## calcium hydroxide (#164)
HSE06 results
calculated band gap: 6.13 eV

## wurtz-stannite CdCu2SiSe4
an optimally tuned hybrid with spin-orbit coupling results
calculated band gap: 1.76 eV

## Sc8YLa7O24 (#8)
HSE06 results
calculated band gap: 5.93 eV

## InAl2As3 (Cc)
HSE06 results
calculated band gap: 1.98 eV

## InZnAsTe (#160), start: r²SCAN
GW (G₀W₀@r2SCAN) results
calculated band gap: 1.11 eV

## Lu4SiS3 (#139)
PBEsol results
calculated band gap: 0.00 eV

## hexagonal bismuth phosphate (#152)
HSE06 results
calculated band gap: 5.83 eV
experimental value: BiPO4 (P21/c): optical gap 3.8 eV (from a Tauc plot for an indirect gap, at an unstated temperature, by diffuse reflectance, on a powder)

## Al72PoO71N24 (#8)
r2SCAN results
calculated band gap: 2.47 eV

## CuBi3Ge6O18 (#1)
r2SCANh results
calculated band gap: 1.88 eV

## In2CdGeN4 (#121)
HSE06+D3 results
calculated band gap: 1.30 eV

## C4H6O3 (#14)
r2SCAN+rVV10 results
calculated band gap: 6.51 eV

## Ta3Te4 (P63/m)
r2SCAN results
calculated band gap: 0.00 eV

## SrZrP2 (R-3m)
r2SCAN+rVV10 results
calculated band gap: 0.00 eV

## ReSb7Te16F48 (#1)
r2SCAN+rVV10 results
calculated band gap: 0.33 eV

## MgCa18Sr8O27 (#166)
r2SCAN results
calculated band gap: 4.04 eV

## ZnIn2GeO6 (R3)
r2SCAN results
calculated band gap: 2.11 eV

## SrSbF5 (Pbcm)
HSE06 results
calculated band gap: 6.19 eV

## Dy4AsTe3 (#65)
r2SCAN+rVV10 results
remark: 4f levels left out
calculated band gap: 0.00 eV

## Cu3SbSe3 (Pnma)
an optimally tuned hybrid with spin-orbit coupling results
calculated band gap: 1.33 eV
experimental value: band gap 0.95 eV (powder, 295 K, optical absorption edge)

## Hg2AgBS4 (#121)
r2SCAN results
calculated band gap: 0.61 eV

## Sc3SbO (#221)
HSE06 results
calculated band gap: 0.00 eV

## NbGa15Bi8P8 (C2)
r2SCAN+rVV10 results
calculated band gap: 0.43 eV

## CaB2C6 (#42)
r2SCAN results
calculated band gap: 0.74 eV

## BTe (#166)
rev-vdW-DF2 results
calculated band gap: 1.26 eV

## ZrSrTeO6 (#149)
HSE06 results
calculated band gap: 4.58 eV

## TmHI2 (P63/mmc)
HSE06 results
remark: 4f levels left out
calculated band gap: 3.65 eV

## Ag8Zn16B8O31Se (Cm)
r2SCANh results
calculated band gap: 1.47 eV

## WAl7Y24O48 (#1)
HSE06 results
calculated band gap: 2.53 eV

## V3K3O8 (#164)
HSE06 results
calculated band gap: 2.74 eV

## PdHo3Ge3 (#12)
r2SCAN results
remark: 4f levels left out
calculated band gap: 0.00 eV

## Hf3ZrB2 (R-3m), no spin
r2SCAN results
calculated band gap: 0.00 eV

## MgY2Te4 (#166)
HSE06 results
calculated band gap: 1.80 eV